DFT results

r²SCAN+D3(BJ) gives RuCaAs (P4/nmm) an atomic volume of 19 Å3/atom.

HSE06 predicts that Al5In2As4P3 (R3m) has an atomic volume of 23 Å3/atom.

SevenNet-l3i5 (machine-learned potential) gives ZrBaAs2 (P6_3/mmc) an atomic volume of 27 Å3/atom.

PBEsol predicts that MnBiO3 (R3) (remark: not the ground state) has an atomic volume of 12 Å3/atom.

r2SCAN gives TiAuGa (P-6m2) an atomic volume of 16 Å3/atom.

MACE-MPA-0 (machine-learned potential) gives L12 Fe3Ge (+2% strain applied along the [001] axis) an atomic volume of 12 Å3/atom. As measured, unstrained Fe3Ge (P63/mmc) has a volume of 12.21 Å³/atom (diffraction).

r2SCAN gives In5AgNi3 (I-4m2) an atomic volume of 19 Å3/atom.

PBEsol predicts that Co2CrGe (P4/mmm) (pressurized to 4 GPa) has an atomic volume of 11 Å3/atom.

r2SCAN predicts that Sn4Ag2Pd (C2/m) has an atomic volume of 22 Å3/atom.

MACE-MPA-0 (machine-learned potential) predicts that Co5Si (P-3m1) has an atomic volume of 11 Å3/atom.

BEEF-vdW gives PtSbS (P2_13) an atomic volume of 21 Å3/atom.

r2SCAN gives CoTi2 (I4/mmm) an atomic volume of 14 Å3/atom. As measured, CoTi2 (Fd-3m) has a volume of 12.70 Å³/atom (diffraction).

PET-MAD-S 1.6+D3(BJ) (machine-learned potential) predicts that C10H4Br4N2 (Cc) (pressurized to 6 GPa) has an atomic volume of 12 Å3/atom. Experiment gives C10H4Br4N2 (Cc) at ambient pressure a volume of 15.21 Å³/atom (110 K, diffraction).

Stillinger-Weber (force field) predicts that wurtzite ZnTe (P6_3mc) (+1% strain applied along the [11-20] axis) has an atomic volume of 28 Å3/atom. When unstrained ZnTe (P63mc) is measured, the volume is 27.59 Å³/atom (diffraction).

B1WC gives CrMg3O6 (R3) an atomic volume of 10 Å3/atom.

r2SCAN predicts that Ga2Co4NbMg (P4/mmm) has an atomic volume of 13 Å3/atom.

r2SCAN predicts that Zn5NiTi (P4/mmm) (+2.4% (001) biaxial strain) has an atomic volume of 15 Å3/atom.

PBEsol gives SnTa2O6 (C2/m) (-2.4% (001) biaxial strain) an atomic volume of 14 Å3/atom. Measurements on unstrained SnTa2O6 (Cc) find a volume of 12.85 Å³/atom (diffraction).

r²SCAN+D3(BJ) predicts that PtSnZrS6 (P3m1) (-0.5% (0001) biaxial strain) has an atomic volume of 21 Å3/atom.

PBEsol gives Ga5MgPt4 (Cm) an atomic volume of 16 Å3/atom.

PBEsol gives Al2Ni5U (I4/mmm) an atomic volume of 13 Å3/atom.

PBEsol gives Bi10NbHfLa6 (P-31m) an atomic volume of 29 Å3/atom.

PBEsol predicts that CaPtInSn (Cmc21) (at 2 GPa) has an atomic volume of 22 Å3/atom.

r2SCAN gives HfV2C2 (R-3m) (+1.5% uniaxial strain along [11-20]) an atomic volume of 12 Å3/atom.